{"formula": "BiSnMn₆", "sg": "P-6m2", "case": "-3% equibiaxial strain in (11-20), other strain components zero", "xc": "LDA", "calculated band gap [eV]": 0.00}
{"formula": "AlGa₅N₆", "sg": "Cm", "case": "+1.6% biaxial strain parallel to (001)", "xc": "PBEsol", "calculated band gap [eV]": 2.03}
{"formula": "Ti₆WTaC₈", "sg": "P2/m", "case": "-2.25% [010] uniaxial strain", "xc": "PBEsol", "calculated band gap [eV]": 0.00}
{"formula": "rocksalt rubidium bromide", "sg": "Fm-3m", "xc": "GLLB-SC", "calculated band gap [eV]": 8.43, "experiment": "band gap = 7.4 eV (rocksalt)"}
{"formula": "Sn₂ZrBa₃O₉", "sg": "P4/mmm", "case": "+1.2% biaxial strain parallel to (001)", "xc": "PBE0@PBE", "calculated band gap [eV]": 3.35}
{"formula": "GeSi3O8", "sg": "P3", "case": "-1.2% biaxial strain in the (0001) plane", "xc": "PBE0@PBE", "calculated band gap [eV]": 7.45}
{"formula": "Nb₃P", "sg": "I-42m", "xc": "r2SCAN", "calculated band gap [eV]": 0.00, "experiment": "Nb3P (Ti3P type (tP32), P42/n): band gap = 0 eV (a metal, no gap)"}
{"formula": "CoMgO₂", "sg": "Pmn2₁", "xc": "LAK", "calculated band gap [eV]": 1.13}
{"formula": "ZnCd₂Te₃", "sg": "P3m1", "xc": "PBEsol", "calculated band gap [eV]": 0.65}
{"formula": "Be₂SbI", "sg": "P3m1", "xc": "GW (G0W0@PBE)", "calculated band gap [eV]": 1.16}
{"formula": "FeTa2O6", "sg": "P42/mnm", "case": "spins alternating (001) planes", "xc": "PBEsol+U", "calculated band gap [eV]": 1.20}
{"formula": "K2Hg3Ge2S8", "sg": "C2", "xc": "PW91", "calculated band gap [eV]": 1.51, "experiment": "band gap = 2.7 eV"}
{"formula": "Fe₄NiMgO₈", "sg": "R3m", "case": "-2.4% biaxial strain parallel to (0001)", "xc": "BLYP", "remark": "not the ground state", "calculated band gap [eV]": 0.00, "experiment": "Fe4NiMgO8 (alloy, Fd-3m): band gap = 1.92 eV (nanostructure, UV-visible spectroscopy)"}
{"formula": "SrC2N2S2", "sg": "C2/c", "case": "-3% biaxial strain in the (001) plane", "xc": "HSE06@PBE", "calculated band gap [eV]": 4.97}
{"formula": "ZnKAs", "sg": "F-43m", "xc": "PBEsol", "calculated band gap [eV]": 0.00}
{"formula": "SnPb₄Se₄Te", "sg": "R3m", "xc": "rev-vdW-DF2", "calculated band gap [eV]": 0.26, "experiment": "SnPb4Se4Te (alloy, Fm-3m): band gap = 0.14 eV (300 K, handbook value)"}
{"formula": "OsPAs", "sg": "Pmn2₁", "xc": "HSEsol", "calculated band gap [eV]": 1.35}
{"formula": "ordered Cd₀.₅Zn₀.₅S", "sg": "Cm", "xc": "PBE0@PBE", "calculated band gap [eV]": 3.23}
{"formula": "ordered ZrS₀.₂₅Se₁.₇₅", "case": "sheet, +1.5% in-plane biaxial strain", "xc": "HSE06@PBE", "calculated band gap [eV]": 1.60}
{"formula": "PtCoW₂", "sg": "Pmm2", "case": "4 GPa", "xc": "optB86b-vdW", "calculated band gap [eV]": 0.00}
{"formula": "PbGe5", "sg": "I-4m2", "xc": "r2SCAN", "calculated band gap [eV]": 0.00}
{"formula": "LiNO₃ (lithium nitrate)", "sg": "R-3c", "xc": "HSE06@PBE", "calculated band gap [eV]": 5.38}
{"formula": "Ca2VN3", "sg": "C2/c", "case": "+2.25% biaxial strain in the (001) plane, other dimensions held", "xc": "HSE06", "calculated band gap [eV]": 2.72}
{"formula": "ordered Sn₀.₅Si₀.₅S₂", "sg": "I-4", "xc": "GLLB-SC", "calculated band gap [eV]": 3.84}